Formula  Symmetry  Method  Result  experimental value
Mn<sub>2</sub>CuNaF<sub>8</sub>  P-1  hybrid DFT (HSE06)  band gap by HSE06 2.43 eV  -
AuLiI<sub>2</sub>  P3<sub>2</sub>21  r2SCAN+rVV10  formation energy -0.67 eV/atom  -
PbRbBr<sub>3</sub>  Cmcm  G0W0 with spin-orbit coupling  calculated band gap 3.81 eV  -
ThTe3  P21/m  rev-vdW-DF2  calculated least direct gap 0.48 eV  -
Hf3Sn  Pm-3n  DFT (r2SCAN)  magnetic moment 0.00 μB/atom  -
CrCsCl<sub>3</sub>  C2/c  DFT (r2SCAN)  formation energy -1.82 eV/atom  -
SnTl<sub>4</sub>Se<sub>3</sub>S  P-1  DFT (r2SCAN)  calculated least direct gap 1.64 eV  -
Cd<sub>2</sub>Au<sub>2</sub>Pd  I4/mmm  DFT (r2SCAN)  formation energy -0.27 eV/atom  -
CoF<sub>3</sub>  C2/m  r2SCAN+U  largest atomic moment 3.10 μB; magnetisation 0.00 T; lead of parallel spins over the best other order -158.4 meV per magnetic atom  CoF3 (R-3c): ordered moment 4.4 μB (for Co, 4.2 K)
orthorhombic RuB<sub>2</sub>  -  r2SCAN+rVV10  volume 8.9 Å³/atom  volume 8.97 Å³/atom (diffraction)
Cu<sub>3</sub>O<sub>4</sub>  I4<sub>1</sub>/amd  DFT (r2SCAN)  largest atomic moment 0.94 μB; magnetisation 0.51 T; size of the spin polarisation at Fermi level 75 %; lead of parallel spins over the best other order -12 meV per magnetic atom  -
CrCsCl<sub>2</sub>F  I4/mcm  r2SCAN+rVV10  magnetic moment 0.00 μB/atom  -
FeKBr4  I-4, #82  r2SCAN+U  density 3.23 g/cm³  -
BPO<sub>4</sub>  Cc  hybrid DFT (HSE06)  calculated least direct gap 9.22 eV  -
Nb6Si2O11  P-3m1  DFT (r2SCAN)  calculated least direct gap 0.47 eV  -
V<sub>3</sub>AlO<sub>6</sub>  R3  r2SCAN+rVV10  magnetic moment 0.00 μB/atom  -
AlTiSc<sub>2</sub>C<sub>4</sub>  Immm  DFT (r2SCAN)  shear modulus 142 GPa; Young's modulus 341 GPa  -
Zn<sub>4</sub>Au<sub>3</sub>La<sub>4</sub>Si<sub>3</sub>  Amm2  DFT (r2SCAN)  density 8.02 g/cm³; energy above competing phases 21 meV/atom; states at Fermi level 0.61 per eV per atom  -
RhInS<sub>3</sub>  R-3  r2SCANh  magnetic moment 0.00 μB/atom  -
GaFeRh<sub>2</sub>  Fm-3m  DFT (PBE)  magnetic moment 1.06 μB/atom  -
NiGdSrO<sub>4</sub>  I4mm  DFT (r2SCAN)  density 7.12 g/cm³; energy above competing phases 9 meV/atom; cohesive energy 5.74 eV/atom; states at Fermi level 0.12 per eV per atom  -
La<sub>2</sub>TeBr<sub>2</sub>  P-3m1  r2SCAN+rVV10  formation energy -1.95 eV/atom  -
ScCaGeSi  Pmmn  DFT (PBE)  volume 21.3 Å³/atom  -
Cr<sub>2</sub>Ba<sub>3</sub>O<sub>8</sub>  R-3m  DFT (PBE)  density 5.12 g/cm³; energy above competing phases -37 meV/atom; cohesive energy 5.51 eV/atom; states at Fermi level 0.91 per eV per atom  density 5.25 g/cm³ (hexagonal, 298 K)
AuKO<sub>2</sub>  Cmce  DFT (r2SCAN)  formation energy -0.92 eV/atom  -
VCoLiO<sub>4</sub>  Imma  r2SCAN+U  density 4.27 g/cm³; energy above competing phases 0 meV/atom  VCoLiO4 (spinel, Fd-3m): density 4.24 g/cm³ (powder, X-ray density, X-ray diffraction)
RuMnBr<sub>5</sub>  P1  r2SCAN+U+rVV10  magnetic moment 0.00 μB/atom  -
YOI  P4/nmm  DFT (PBE)  magnetic moment 0.00 μB/atom  -
RbBF<sub>4</sub>  P4/nbm  hybrid DFT (HSE06)  calculated least direct gap 9.80 eV  -
Cs2NaBiI6  Fm-3m  DFT (PBE)  density 4.26 g/cm³; energy above competing phases 27 meV/atom; cohesive energy 2.37 eV/atom  -
BaTl<sub>2</sub>F<sub>8</sub>  C2/m  G0W0@r2SCAN (with r2SCAN's spin-orbit coupling added)  calculated least direct gap by G0W0 with spin-orbit coupling 5.02 eV; calculated excess of the least direct gap over the band gap by G0W0 with spin-orbit coupling 0.06 eV  -
LiCrVF6  P42nm  DFT (r2SCAN)  largest atomic moment 2.54 μB; magnetisation 0.70 T; lead of parallel spins over the best other order 2 meV per magnetic atom  -